Within DFT (r2SCAN), Cd substituting for Ga in Y3GaO (space group Cmcm) (1 in 6) is found to have an a of 3.683 angstrom, a b-axis length of 12.32 angstrom, a unit-cell parameter c of 9.422 angstrom, a mean distance between the dopant and its 8 nearest neighbours of 3.121 angstrom and a relative change in mean atomic volume of 0.971 %.
Within hybrid DFT (HSE06), a (110) slab of PtNiZn3 (space group C2/c) (8.2 Å film) is found to have a calculated band gap of 0.00 eV.
Within DFT-PBEsol, ZrNi2Sn (space group P63/mmc) is found to have an elastic tensor component C33 of 245.5 GPa, an elastic tensor component C44 of 72.04 GPa, a ν_VRH of 0.308, a polycrystalline longitudinal elastic wave velocity v_l of 5.429 km s⁻¹, a polycrystalline transverse sound velocity of 2.861 km s⁻¹ and a Debye temperature derived from elastic moduli of 381.5 K. Experimentally, ZrNi2Sn (Fm-3m) has a Debye temperature of 318 K (calorimetric, low-temperature specific heat).
The O_N defect (next to 5 Sc and 1 Ti) in Sc3TiN4 (space group Cmmm) (1 in 16) was studied in hybrid DFT (HSE06), where its density of electronic states g(E) within roughly 0.4 eV on either side of the Fermi level equals 0.172 states/eV per atom.